Relaxed structures from a DFT study of Ni on Si's site in HfSiO4 (I41/amd)

They can include metastable forms and reference structures, such as a clean host or a free molecule. Learned potentials proposed many of the starting structures, and made any amorphous part.

A periodic cell (Hf16NiO64Si15, charge +2, net moment 2 μB), relaxed in HSE06 with forces of up to 0.11 eV/Å left:
96
Lattice="6.5812 -6.5812 5.9708 6.5812 6.5812 5.9708 -6.5812 -6.5812 5.9708" pbc="T T T"
O -1.204 -1.62 2.648
O 1.204 -1.619 2.648
Si 0 -1.632 3.739
Hf 3.354 1.644 3.731
O 3.287 -2.854 4.144
O 3.294 -0.426 4.151
O 0 -2.857 4.802
O -0.001 -0.429 4.825
Hf 0 -4.936 5.224
Si 3.293 -1.643 5.225
O -4.509 -4.936 5.626
O -2.08 -4.936 5.648
O 2.08 -4.937 5.647
O 4.509 -4.936 5.625
O 2.09 1.646 5.641
O 4.515 1.645 5.641
O 2.083 -1.65 6.305
O 4.511 -1.644 6.299
Si -3.304 -4.936 6.711
Si 3.305 -4.936 6.711
Hf 0.001 -1.651 6.712
Hf 6.582 -1.582 6.717
Si 3.302 1.645 6.72
Hf 6.582 4.873 6.719
O 6.581 -6.122 7.017
O 6.579 -3.749 7.018
O 0 -6.149 7.128
O 0 -3.724 7.128
O 6.581 0.442 7.136
O 6.581 2.849 7.138
O -3.314 -6.141 7.801
O 3.317 -6.14 7.802
O -3.318 -3.733 7.803
O 3.317 -3.733 7.803
O 3.304 0.432 7.795
O 3.304 2.857 7.794
Hf -3.292 -8.226 8.212
Hf 3.292 -8.226 8.211
Si 0 -4.936 8.197
Ni 6.582 -4.935 8.21
Hf 3.291 -1.647 8.209
Si 6.582 1.645 8.223
O -1.213 -8.214 8.626
O 1.214 -8.214 8.626
O -1.213 -1.659 8.626
O 1.213 -1.659 8.626
O 5.377 -1.671 8.618
O 7.785 -1.671 8.618
O -1.203 -4.936 9.284
O 1.204 -4.936 9.283
O 5.369 1.644 9.291
O 7.794 1.644 9.292
O 5.395 -4.938 9.403
O 7.768 -4.947 9.403
Si 0 -8.216 9.7
Hf 3.228 -4.937 9.703
Si 0 -1.656 9.701
Si 6.581 -1.66 9.709
Hf 3.296 1.645 9.709
Hf 9.867 1.646 9.707
O 3.295 -9.435 10.116
O 3.289 -7.007 10.121
O 3.289 -2.865 10.121
O 9.874 -2.865 10.12
O 3.295 -0.438 10.115
O 9.869 -0.438 10.115
O 0 -9.427 10.779
O 0 -7.002 10.778
O 0 -2.869 10.779
O 6.583 -2.865 10.793
O 0 -0.444 10.779
O 6.581 -0.436 10.774
Hf 0 -11.517 11.117
Si 3.288 -8.224 11.196
Hf 0.001 -4.936 11.196
Si 3.288 -1.648 11.195
Si 9.875 -1.648 11.195
Hf 6.582 -4.938 11.274
O 2.067 -4.936 11.612
O 4.492 -4.936 11.612
O 2.071 -8.225 12.269
O 4.499 -8.232 12.276
O 2.072 -1.648 12.27
O 4.499 -1.643 12.275
O 8.665 -1.642 12.276
O 11.091 -1.648 12.27
Si 3.28 -4.937 12.69
Hf 6.582 -1.641 12.683
O 6.582 -6.153 13.117
O 6.582 -3.72 13.116
O 3.278 -6.15 13.765
O 3.278 -3.723 13.764
Hf 3.289 -8.228 14.179
Si 6.582 -4.936 14.181
O 5.365 -4.936 15.245
O 7.798 -4.936 15.245

A periodic cell (Hf16NiO64Si15, charge +1, net moment 3 μB), relaxed in HSE06 with forces of up to 0.19 eV/Å left:
96
Lattice="6.5812 -6.5812 5.9708 6.5812 6.5812 5.9708 -6.5812 -6.5812 5.9708" pbc="T T T"
O -1.192 -1.593 2.63
O 1.219 -1.641 2.66
Si 0.002 -1.631 3.733
Hf 3.348 1.629 3.738
O 3.305 -0.438 4.147
O 3.298 -2.866 4.155
O -0.007 -2.853 4.8
O -0.035 -0.424 4.819
Hf -0.002 -4.936 5.224
Si 3.288 -1.649 5.226
O 4.512 -4.972 5.629
O -4.513 -4.902 5.632
O 2.084 -4.945 5.648
O 2.091 1.647 5.65
O 4.516 1.641 5.642
O -2.083 -4.928 5.65
O 2.07 -1.639 6.296
O 4.5 -1.632 6.304
Si -3.305 -4.939 6.718
Si 3.305 -4.934 6.716
Hf -0.01 -1.655 6.714
Hf 6.569 -1.588 6.709
Si 3.303 1.648 6.725
Hf 6.6 4.877 6.709
O 6.775 -6.137 7.026
O 6.386 -3.735 7.026
O 0.003 -6.148 7.125
O -0.001 -3.725 7.125
O 6.579 0.441 7.139
O 6.583 2.849 7.139
O -3.295 -6.156 7.79
O 3.343 -6.129 7.818
O -3.343 -3.743 7.819
O 3.296 -3.719 7.791
O 3.301 0.439 7.802
O 3.313 2.864 7.795
Hf -3.283 -8.235 8.207
Hf 3.297 -8.221 8.215
Si 0 -4.936 8.194
Ni 6.582 -4.935 8.21
Hf 3.283 -1.638 8.213
Si 6.582 1.645 8.226
O -1.207 -8.218 8.619
O 1.22 -8.205 8.624
O -1.22 -1.668 8.626
O 1.207 -1.655 8.618
O 5.363 -1.65 8.629
O 7.775 -1.699 8.603
O -1.203 -4.939 9.282
O 1.204 -4.934 9.281
O 5.37 1.647 9.294
O 7.793 1.642 9.296
O 7.783 -5.131 9.395
O 5.38 -4.743 9.394
Si 0.004 -8.216 9.695
Hf 3.233 -4.922 9.715
Si -0.003 -1.657 9.695
Si 6.579 -1.66 9.704
Hf 9.863 1.637 9.701
Hf 3.301 1.654 9.709
O 3.302 -9.426 10.108
O 3.298 -6.997 10.127
O 3.277 -2.855 10.117
O 9.866 -2.874 10.126
O 3.284 -0.424 10.125
O 9.862 -0.449 10.108
O 0.002 -9.427 10.769
O -0.004 -7.002 10.777
O 0.003 -2.871 10.778
O 6.617 -2.868 10.79
O -0.003 -0.446 10.77
O 6.59 -0.439 10.771
Hf 0.002 -11.517 11.12
Si 3.285 -8.221 11.195
Hf 0.003 -4.937 11.196
Si 9.878 -1.652 11.196
Si 3.294 -1.643 11.194
Hf 6.58 -4.937 11.271
O 2.066 -4.933 11.614
O 4.492 -4.938 11.622
O 2.062 -8.234 12.263
O 4.49 -8.238 12.282
O 2.082 -1.659 12.273
O 4.512 -1.653 12.265
O 8.674 -1.635 12.284
O 11.101 -1.639 12.265
Si 3.28 -4.94 12.696
Hf 6.588 -1.637 12.686
O 6.578 -6.152 13.114
O 6.587 -3.721 13.114
O 3.269 -6.157 13.766
O 3.282 -3.729 13.772
Hf 3.285 -8.232 14.176
Si 6.581 -4.936 14.181
O 5.367 -4.94 15.248
O 7.797 -4.932 15.247

A periodic cell (Hf16NiO64Si15, charge +1, net moment 5 μB), relaxed in HSE06 with forces of up to 0.17 eV/Å left:
96
Lattice="6.5812 -6.5812 5.9708 6.5812 6.5812 5.9708 -6.5812 -6.5812 5.9708" pbc="T T T"
O -1.208 -1.635 2.646
O 1.208 -1.634 2.645
Si 0 -1.634 3.727
Hf 3.364 1.645 3.756
O 3.293 -2.858 4.15
O 3.298 -0.431 4.15
O 0 -2.846 4.806
O 0 -0.412 4.797
Hf 0.001 -4.937 5.226
Si 3.292 -1.645 5.224
O -2.09 -4.936 5.644
O 2.091 -4.937 5.644
O -4.524 -4.936 5.653
O 4.525 -4.937 5.654
O 2.086 1.644 5.66
O 4.516 1.645 5.651
O 2.079 -1.643 6.299
O 4.506 -1.639 6.299
Si -3.302 -4.937 6.722
Si 3.303 -4.937 6.723
Hf 0.001 -1.652 6.716
Hf 6.581 -1.573 6.693
Si 3.299 1.645 6.73
Hf 6.581 4.863 6.692
O 6.581 -6.212 7.06
O 0 -6.147 7.122
O 0 -3.726 7.122
O 6.582 -3.66 7.06
O 6.582 0.447 7.139
O 6.582 2.843 7.139
O -3.302 -6.145 7.804
O 3.303 -6.145 7.804
O -3.302 -3.728 7.804
O 3.303 -3.728 7.804
O 3.304 0.433 7.802
O 3.304 2.857 7.802
Hf -3.288 -8.228 8.211
Hf 3.289 -8.228 8.208
Si 0.001 -4.936 8.192
Ni 6.582 -4.936 8.21
Hf 3.289 -1.644 8.209
Si 6.582 1.645 8.228
O -1.211 -8.214 8.618
O 1.212 -8.214 8.618
O -1.212 -1.659 8.618
O 1.213 -1.659 8.618
O 5.373 -1.657 8.616
O 7.79 -1.657 8.616
O -1.198 -4.936 9.281
O 1.198 -4.937 9.281
O 5.372 1.645 9.299
O 7.792 1.645 9.298
O 5.306 -4.937 9.361
O 7.858 -4.937 9.36
Si 0 -8.219 9.691
Hf 3.218 -4.936 9.725
Si 0 -1.654 9.69
Si 6.582 -1.658 9.697
Hf 3.296 1.644 9.705
Hf 9.866 1.644 9.707
O 3.289 -9.438 10.12
O 3.285 -7.012 10.121
O 3.285 -2.86 10.121
O 9.878 -2.861 10.121
O 3.289 -0.434 10.121
O 9.874 -0.434 10.12
O 0 -9.432 10.761
O 0 -7.002 10.77
O 0.001 -2.871 10.77
O 6.581 -2.88 10.767
O 0.001 -0.441 10.76
O 6.581 -0.446 10.776
Hf 0 -11.518 11.128
Si 3.29 -8.226 11.196
Hf 0 -4.936 11.194
Si 3.29 -1.647 11.196
Si 9.873 -1.647 11.195
Hf 6.582 -4.936 11.262
O 2.066 -4.936 11.621
O 4.495 -4.936 11.63
O 2.076 -8.22 12.27
O 4.503 -8.225 12.271
O 2.076 -1.652 12.271
O 11.087 -1.652 12.27
O 4.503 -1.648 12.271
O 8.66 -1.648 12.27
Si 3.283 -4.936 12.701
Hf 6.582 -1.639 12.686
O 6.581 -6.148 13.108
O 6.582 -3.724 13.108
O 3.277 -6.148 13.773
O 3.278 -3.725 13.773
Hf 3.293 -8.226 14.183
Si 6.582 -4.936 14.181
O 5.369 -4.936 15.253
O 7.793 -4.936 15.253

A periodic cell (Hf16NiO64Si15, charge +2), relaxed in DD-RSH-CAM:
96
Lattice="6.5812 -6.5812 5.9708 6.5812 6.5812 5.9708 -6.5812 -6.5812 5.9708" pbc="T T T"
O -1.195 -1.631 2.648
O 1.198 -1.637 2.651
Si 0.001 -1.634 3.741
Hf 3.409 1.645 3.715
O 3.294 -2.849 4.147
O 3.298 -0.432 4.148
O -0.001 -2.84 4.811
O -0.003 -0.413 4.803
Hf 0.001 -4.937 5.225
Si 3.295 -1.642 5.224
O -4.524 -4.934 5.648
O -2.096 -4.935 5.638
O 2.096 -4.937 5.639
O 4.524 -4.94 5.647
O 2.09 1.644 5.599
O 4.508 1.644 5.638
O 2.088 -1.643 6.302
O 4.505 -1.638 6.301
Si -3.302 -4.937 6.709
Si 3.303 -4.936 6.709
Hf 0.001 -1.657 6.72
Hf 6.582 -1.528 6.735
Si 3.29 1.645 6.704
Hf 6.581 4.819 6.735
O 0 -6.143 7.128
O 6.604 -6.129 7.1
O 0.001 -3.73 7.128
O 6.554 -3.743 7.099
O 6.582 0.462 7.138
O 6.581 2.828 7.138
O -3.297 -6.134 7.798
O 3.305 -6.132 7.801
O -3.306 -3.741 7.802
O 3.3 -3.739 7.798
O 3.284 0.444 7.781
O 3.285 2.847 7.78
Hf -3.284 -8.233 8.211
Hf 3.285 -8.233 8.209
Si 0.001 -4.936 8.184
Ni 6.582 -4.935 8.21
Hf 3.284 -1.64 8.21
Si 6.582 1.645 8.236
O -1.201 -8.234 8.639
O 1.203 -8.233 8.64
O 5.384 -1.653 8.622
O 7.777 -1.661 8.618
O -1.202 -1.64 8.64
O 1.202 -1.638 8.64
O 7.775 -4.964 9.321
O -1.182 -4.936 9.282
O 1.183 -4.937 9.282
O 5.389 -4.914 9.32
O 5.375 1.645 9.292
O 7.788 1.645 9.292
Si 0.001 -8.228 9.716
Hf 3.174 -4.936 9.684
Si 6.581 -1.658 9.711
Si 0 -1.644 9.716
Hf 3.302 1.645 9.701
Hf 9.861 1.644 9.702
O 3.291 -9.428 10.116
O 3.285 -7.012 10.12
O 3.283 -2.859 10.119
O 9.879 -2.861 10.12
O 3.288 -0.443 10.118
O 9.872 -0.444 10.116
O 0 -9.428 10.821
O 0 -7.01 10.783
O 0.001 -2.863 10.783
O 6.584 -2.879 10.772
O 6.583 -0.452 10.782
O 0.001 -0.445 10.822
Hf 0 -11.518 11.084
Si 3.287 -8.223 11.196
Hf 0 -4.936 11.195
Si 3.287 -1.65 11.196
Si 9.876 -1.65 11.195
Hf 6.582 -4.936 11.307
O 2.074 -4.936 11.608
O 4.492 -4.936 11.569
O 2.076 -8.22 12.271
O 4.492 -8.227 12.275
O 2.077 -1.653 12.273
O 11.087 -1.652 12.271
O 4.494 -1.649 12.273
O 8.67 -1.646 12.274
Si 3.293 -4.937 12.675
Hf 6.583 -1.634 12.689
O 6.581 -6.136 13.109
O 6.582 -3.736 13.109
O 3.297 -6.138 13.751
O 3.298 -3.736 13.752
Hf 3.298 -8.221 14.182
Si 6.582 -4.936 14.181
O 5.381 -4.937 15.252
O 7.782 -4.936 15.253

A periodic cell (Hf16NiO64Si15, charge +1, net moment 1 μB), relaxed in DD-RSH-CAM:
96
Lattice="6.5812 -6.5812 5.9708 6.5812 6.5812 5.9708 -6.5812 -6.5812 5.9708" pbc="T T T"
O -1.196 -1.625 2.637
O 1.197 -1.625 2.637
Si 0 -1.641 3.725
Hf 3.311 1.645 3.78
O 3.306 -2.862 4.155
O 3.312 -0.449 4.156
O 0 -2.859 4.789
O 0 -0.454 4.818
Hf 0 -4.936 5.237
Si 3.302 -1.654 5.226
O -2.126 -4.937 5.642
O 2.127 -4.937 5.642
O -4.574 -4.937 5.703
O 4.575 -4.937 5.703
O 2.109 1.645 5.71
O 4.525 1.645 5.656
O 2.102 -1.652 6.303
O 4.518 -1.654 6.292
Si -3.317 -4.937 6.735
Si 3.318 -4.937 6.735
Hf 0 -1.654 6.694
Hf 6.582 -1.512 6.678
Si 3.326 1.645 6.745
Hf 6.582 4.801 6.678
O 6.582 -6.199 6.998
O 6.581 -3.673 6.998
O 0 -6.136 7.112
O 0.001 -3.737 7.112
O 6.582 0.461 7.141
O 6.582 2.829 7.14
O -3.327 -6.142 7.803
O 3.328 -6.142 7.803
O -3.327 -3.731 7.803
O 3.328 -3.731 7.803
O 3.339 0.437 7.815
O 3.339 2.853 7.814
Hf -3.287 -8.219 8.215
Hf 3.288 -8.219 8.215
Si 0 -4.936 8.192
Hf 3.288 -1.654 8.215
Si 6.582 1.645 8.233
Ni 6.582 -4.936 8.319
O -1.206 -8.204 8.603
O 1.206 -8.204 8.603
O -1.206 -1.67 8.603
O 1.206 -1.669 8.603
O 5.385 -1.666 8.608
O 7.778 -1.666 8.608
O -1.198 -4.936 9.271
O 1.199 -4.936 9.271
O 5.381 1.645 9.3
O 7.782 1.645 9.3
O 5.305 -4.936 9.47
O 7.858 -4.937 9.47
Si 0 -8.213 9.668
Si 0 -1.661 9.668
Si 6.582 -1.651 9.696
Hf 3.315 1.645 9.697
Hf 9.848 1.645 9.697
Hf 3.271 -4.936 9.751
O 3.277 -9.443 10.126
O 3.27 -7.031 10.127
O 3.27 -2.842 10.127
O 9.893 -2.842 10.127
O 3.276 -0.43 10.126
O 9.887 -0.43 10.126
O 0 -9.421 10.721
O 0 -0.452 10.721
O 0 -7.006 10.757
O 0 -2.867 10.757
O 6.582 -2.837 10.788
O 6.582 -0.433 10.759
Hf 0 -11.518 11.029
Si 3.28 -8.235 11.196
Hf 0 -4.936 11.155
Hf 6.582 -4.937 11.243
Si 3.28 -1.637 11.196
Si 9.883 -1.637 11.196
O 2.057 -4.936 11.627
O 4.473 -4.937 11.681
O 2.064 -8.236 12.262
O 4.48 -8.233 12.274
O 2.064 -1.637 12.263
O 4.48 -1.639 12.273
O 8.683 -1.639 12.273
O 11.099 -1.637 12.263
Si 3.256 -4.937 12.716
Hf 6.582 -1.638 12.665
O 6.582 -6.152 13.105
O 6.582 -3.721 13.105
O 3.242 -6.144 13.785
O 3.242 -3.729 13.785
Si 6.582 -4.936 14.148
Hf 3.294 -8.235 14.185
O 5.37 -4.936 15.22
O 7.794 -4.936 15.22

A periodic cell (Hf16NiO64Si15, charge -1, net moment 3 μB), relaxed in DD-RSH-CAM:
96
Lattice="6.5812 -6.5812 5.9708 6.5812 6.5812 5.9708 -6.5812 -6.5812 5.9708" pbc="T T T"
O -1.206 -1.627 2.657
O 1.208 -1.627 2.658
Si 0 -1.642 3.727
Hf 3.271 1.645 3.772
O 3.29 -2.849 4.153
O 3.303 -0.444 4.153
O 0 -2.858 4.794
O 0 -0.46 4.826
Hf 0 -4.936 5.224
Si 3.292 -1.645 5.225
O -4.476 -4.936 5.623
O 4.476 -4.937 5.623
O -2.079 -4.936 5.656
O 2.079 -4.937 5.655
O 2.101 1.644 5.718
O 4.509 1.645 5.66
O 2.088 -1.647 6.297
O 4.493 -1.634 6.297
Si -3.294 -4.936 6.723
Si 3.295 -4.936 6.722
Hf 6.582 -1.665 6.677
Hf 0 -1.648 6.704
Hf 6.582 4.955 6.678
Si 3.317 1.645 6.751
O 6.582 -6.206 6.962
O 6.581 -3.666 6.962
O 0 -6.138 7.127
O 0.001 -3.734 7.127
O 6.582 0.439 7.141
O 6.581 2.851 7.141
O -3.309 -6.144 7.791
O 3.31 -6.143 7.792
O -3.309 -3.73 7.793
O 3.309 -3.73 7.792
O 3.322 0.435 7.818
O 3.322 2.855 7.817
Hf -3.299 -8.218 8.21
Hf 3.3 -8.218 8.211
Si 0 -4.936 8.209
Ni 6.582 -4.936 8.21
Hf 3.3 -1.654 8.211
Si 6.582 1.645 8.211
O -1.209 -8.196 8.602
O 1.21 -8.196 8.602
O -1.21 -1.678 8.603
O 1.21 -1.677 8.602
O 5.375 -1.665 8.629
O 7.788 -1.665 8.628
O -1.205 -4.936 9.279
O 1.206 -4.936 9.279
O 5.379 1.645 9.293
O 7.784 1.645 9.293
O 5.312 -4.936 9.457
O 7.851 -4.937 9.458
Si 0 -8.201 9.669
Hf 3.311 -4.937 9.745
Si 0.001 -1.672 9.669
Si 6.581 -1.65 9.698
Hf 3.294 1.645 9.716
Hf 9.869 1.645 9.714
O 3.293 -9.43 10.123
O 3.28 -7.024 10.124
O 3.279 -2.848 10.123
O 9.884 -2.848 10.124
O 3.292 -0.442 10.123
O 9.87 -0.443 10.122
O -0.001 -9.417 10.701
O 0.001 -0.456 10.702
O 0 -7.009 10.759
O 0 -2.864 10.76
O 6.582 -2.831 10.797
O 6.582 -0.434 10.765
Hf 0.001 -11.517 11.189
Si 3.291 -8.226 11.195
Hf 0.001 -4.937 11.196
Hf 6.581 -4.937 11.202
Si 3.29 -1.646 11.195
Si 9.873 -1.646 11.196
O 2.072 -4.936 11.632
O 4.481 -4.936 11.69
O 2.088 -8.216 12.266
O 4.494 -8.229 12.268
O 2.089 -1.658 12.267
O 11.075 -1.657 12.267
O 4.494 -1.644 12.268
O 8.67 -1.644 12.269
Si 3.265 -4.936 12.722
Hf 6.581 -1.643 12.676
O 6.582 -6.152 13.121
O 6.582 -3.721 13.12
O 3.26 -6.147 13.788
O 3.26 -3.727 13.789
Hf 3.282 -8.236 14.179
Si 6.582 -4.936 14.181
O 5.366 -4.937 15.242
O 7.797 -4.936 15.241

A periodic cell (Hf16NiO64Si15, charge -2, net moment 2 μB), relaxed in DD-RSH-CAM with forces of up to 0.19 eV/Å left:
96
Lattice="6.5812 -6.5812 5.9708 6.5812 6.5812 5.9708 -6.5812 -6.5812 5.9708" pbc="T T T"
O -1.204 -1.606 2.655
O 1.214 -1.626 2.661
Si 0.003 -1.633 3.72
Hf 3.221 1.648 3.782
O 3.295 -2.847 4.158
O 3.306 -0.446 4.153
O 0 -2.854 4.784
O -0.002 -0.461 4.829
Hf 0.002 -4.934 5.224
Si 3.294 -1.643 5.225
O -4.454 -4.928 5.598
O 4.476 -4.939 5.621
O -2.073 -4.936 5.665
O 2.083 -4.937 5.665
O 4.512 1.644 5.668
O 2.106 1.646 5.758
O 2.09 -1.642 6.292
O 4.491 -1.631 6.297
Hf 6.589 4.966 6.643
Si -3.3 -4.935 6.724
Si 3.304 -4.934 6.73
Hf 6.585 -1.714 6.667
Hf 0 -1.646 6.692
Si 3.331 1.646 6.765
O 6.652 -6.246 6.852
O 6.608 -3.665 6.903
O 0.002 -6.134 7.122
O 0.001 -3.737 7.12
O 6.58 0.431 7.148
O 6.581 2.845 7.144
O -3.323 -6.146 7.784
O 3.33 -6.141 7.794
O -3.316 -3.726 7.785
O 3.31 -3.723 7.789
O 3.339 0.435 7.829
O 3.341 2.858 7.827
Hf -3.306 -8.211 8.21
Hf 3.31 -8.209 8.211
Ni 6.507 -5.007 8.21
Si -0.007 -4.935 8.212
Hf 3.308 -1.661 8.21
Si 6.584 1.638 8.208
O -1.21 -8.179 8.591
O 1.214 -8.177 8.592
O -1.213 -1.706 8.58
O 1.212 -1.702 8.581
O 5.373 -1.679 8.636
O 7.793 -1.671 8.635
O -1.214 -4.938 9.273
O 1.2 -4.937 9.276
O 5.384 1.646 9.298
O 7.781 1.645 9.301
O 7.852 -4.913 9.516
O 5.271 -4.868 9.569
Si -0.001 -1.697 9.642
Si 0.001 -8.186 9.655
Si 6.584 -1.656 9.696
Hf 3.299 1.647 9.72
Hf 9.872 1.645 9.727
Hf 3.321 -4.93 9.779
O 3.299 -9.424 10.121
O 3.276 -7.024 10.127
O 3.265 -2.84 10.127
O 9.888 -2.843 10.126
O 3.295 -0.441 10.124
O 9.874 -0.443 10.127
O -0.006 -0.467 10.636
O 0.001 -9.412 10.661
O 0 -2.876 10.745
O 0 -7.006 10.752
O 6.591 -2.811 10.822
O 6.583 -0.428 10.755
Hf 0.016 -11.519 11.204
Si 3.292 -8.224 11.195
Hf -0.01 -4.946 11.196
Hf 6.58 -4.922 11.187
Si 3.294 -1.643 11.195
Si 9.875 -1.645 11.196
O 2.06 -4.936 11.646
O 4.469 -4.942 11.756
O 2.094 -8.211 12.264
O 4.494 -8.225 12.264
O 2.097 -1.672 12.264
O 11.075 -1.661 12.264
O 4.496 -1.642 12.266
O 8.675 -1.638 12.271
Si 3.24 -4.938 12.749
Hf 6.584 -1.639 12.671
O 6.584 -6.159 13.13
O 6.584 -3.713 13.131
O 3.231 -6.15 13.811
O 3.234 -3.725 13.81
Hf 3.274 -8.244 14.18
Si 6.581 -4.937 14.181
O 5.359 -4.934 15.233
O 7.805 -4.934 15.231

A periodic cell (Hf16NiO64Si15, charge -3, net moment 1 μB), relaxed in DD-RSH-CAM with forces of up to 0.11 eV/Å left:
96
Lattice="6.5812 -6.5812 5.9708 6.5812 6.5812 5.9708 -6.5812 -6.5812 5.9708" pbc="T T T"
O -1.198 -1.614 2.644
O 1.23 -1.64 2.684
Si 0.002 -1.628 3.717
Hf 3.214 1.633 3.808
O 3.337 -0.462 4.145
O 3.304 -2.861 4.172
O -0.006 -2.857 4.781
O -0.054 -0.479 4.844
Hf 0.001 -4.936 5.225
Si 3.292 -1.645 5.225
O 4.457 -4.991 5.606
O -4.452 -4.879 5.602
O -2.076 -4.93 5.669
O 2.08 -4.943 5.668
O 4.525 1.643 5.682
O 2.116 1.682 5.798
O 2.075 -1.633 6.277
O 4.475 -1.6 6.304
Hf 6.57 -1.723 6.642
Hf 6.596 5.005 6.638
Si -3.306 -4.937 6.731
Si 3.308 -4.935 6.732
Hf -0.01 -1.638 6.696
O 6.764 -6.262 6.832
O 6.422 -3.618 6.841
Si 3.346 1.656 6.782
O 0.002 -6.135 7.116
O 0 -3.737 7.116
O 6.574 0.437 7.151
O 6.589 2.851 7.15
O -3.298 -6.165 7.764
O 3.323 -6.135 7.805
O -3.322 -3.737 7.804
O 3.297 -3.707 7.765
O 3.345 0.441 7.843
O 3.369 2.869 7.842
Hf -3.301 -8.216 8.21
Hf 3.318 -8.2 8.21
Ni 6.555 -4.964 8.21
Si 0 -4.936 8.21
Hf 3.302 -1.657 8.21
Si 6.582 1.644 8.211
O -1.203 -8.173 8.578
O 1.225 -8.149 8.579
O -1.224 -1.726 8.577
O 1.204 -1.7 8.577
O 7.781 -1.678 8.617
O 5.353 -1.653 8.656
O -1.207 -4.944 9.27
O 1.206 -4.929 9.27
O 5.383 1.647 9.304
O 7.781 1.644 9.304
Si 0.011 -8.172 9.639
O 7.9 -5.096 9.579
O 5.256 -4.754 9.589
Si -0.012 -1.702 9.637
Si 6.581 -1.662 9.689
Hf 9.88 1.635 9.725
Hf 3.285 1.656 9.723
Hf 3.36 -4.923 9.782
O 3.306 -9.417 10.117
O 3.287 -7.024 10.13
O 3.241 -2.828 10.116
O 9.877 -2.848 10.131
O 9.86 -0.455 10.118
O 3.279 -0.429 10.143
O 0.037 -9.402 10.622
O -0.04 -0.471 10.619
O -0.001 -6.993 10.738
O 0.002 -2.881 10.738
O 6.639 -2.808 10.818
O 6.588 -0.431 10.752
Hf 6.582 -4.934 11.137
Si 3.289 -8.224 11.195
Hf -0.001 -4.938 11.195
Si 3.291 -1.646 11.195
Si 9.875 -1.648 11.196
Hf 0.003 -11.518 11.254
O 2.056 -4.935 11.653
O 4.466 -4.977 11.772
O 4.507 -1.658 12.248
O 2.089 -8.223 12.26
O 4.482 -8.24 12.273
O 2.109 -1.696 12.275
O 8.683 -1.631 12.274
O 11.076 -1.649 12.261
Hf 6.592 -1.652 12.667
Si 3.235 -4.948 12.754
O 6.583 -6.164 13.135
O 6.582 -3.708 13.134
O 3.211 -6.161 13.814
O 3.237 -3.733 13.814
Hf 3.264 -8.254 14.181
Si 6.582 -4.936 14.181
O 5.354 -4.935 15.227
O 7.81 -4.936 15.228

A periodic cell (Hf16NiO64Si15, net moment 4 μB), relaxed in DD-RSH-CAM with forces of up to 0.31 eV/Å left:
96
Lattice="6.5812 -6.5812 5.9708 6.5812 6.5812 5.9708 -6.5812 -6.5812 5.9708" pbc="T T T"
O -1.21 -1.614 2.654
O 1.202 -1.621 2.657
Si -0.006 -1.628 3.724
Hf 3.307 1.645 3.776
O 3.284 -2.847 4.146
O 3.299 -0.437 4.158
O 0.001 -2.835 4.801
O -0.042 -0.416 4.799
Hf 0.007 -4.936 5.223
Si 3.286 -1.645 5.223
O -4.476 -4.936 5.63
O 4.481 -4.937 5.63
O -2.076 -4.937 5.657
O 2.08 -4.937 5.66
O 2.112 1.645 5.744
O 4.509 1.645 5.666
O 2.077 -1.636 6.293
O 4.484 -1.636 6.298
Si -3.29 -4.936 6.724
Si 3.297 -4.936 6.724
Hf -0.007 -1.659 6.713
Hf 6.577 -1.654 6.67
Hf 6.577 4.943 6.67
Si 3.332 1.645 6.772
O 6.594 -6.213 6.957
O 6.594 -3.66 6.957
O -0.01 -6.139 7.125
O -0.01 -3.734 7.125
O 6.579 0.443 7.146
O 6.579 2.847 7.146
O -3.317 -6.14 7.798
O 3.301 -6.134 7.81
O -3.317 -3.733 7.798
O 3.301 -3.738 7.81
O 3.333 0.435 7.831
O 3.333 2.854 7.831
Ni 6.75 -4.936 8.148
Hf -3.303 -8.222 8.21
Hf 3.296 -8.225 8.206
Si -0.029 -4.936 8.197
Hf 3.296 -1.648 8.206
Si 6.585 1.645 8.22
O -1.21 -8.193 8.6
O 1.208 -8.185 8.605
O -1.21 -1.68 8.6
O 1.208 -1.688 8.605
O 5.371 -1.678 8.625
O 7.783 -1.671 8.628
O -1.215 -4.936 9.28
O 1.173 -4.936 9.279
O 5.388 1.645 9.306
O 7.789 1.645 9.296
O 5.328 -4.936 9.359
O 7.854 -4.937 9.496
Si -0.004 -8.198 9.671
Hf 3.16 -4.936 9.734
Si -0.004 -1.675 9.671
Si 6.576 -1.663 9.695
Hf 3.299 1.645 9.732
Hf 9.876 1.645 9.715
O 3.293 -9.417 10.121
O 3.293 -7.004 10.127
O 3.293 -2.869 10.127
O 9.88 -2.855 10.128
O 3.292 -0.456 10.121
O 9.865 -0.445 10.117
O -0.004 -9.414 10.704
O -0.004 -0.459 10.704
O -0.004 -7 10.759
O -0.004 -2.873 10.759
O 6.54 -2.876 10.77
O 6.583 -0.457 10.771
Hf -0.002 -11.518 11.17
Si 3.291 -8.217 11.196
Hf -0.018 -4.936 11.218
Si 3.291 -1.656 11.196
Si 9.867 -1.646 11.193
Hf 6.643 -4.936 11.282
O 2.073 -4.936 11.627
O 4.49 -4.937 11.633
O 2.088 -8.201 12.265
O 4.494 -8.223 12.269
O 2.088 -1.672 12.265
O 8.658 -1.655 12.263
O 11.066 -1.655 12.269
O 4.494 -1.649 12.268
Si 3.292 -4.937 12.703
Hf 6.574 -1.632 12.683
O 6.594 -6.144 13.128
O 6.594 -3.728 13.128
O 3.28 -6.142 13.773
O 3.28 -3.73 13.773
Hf 3.278 -8.232 14.181
Si 6.59 -4.936 14.203
O 5.368 -4.936 15.246
O 7.807 -4.936 15.253
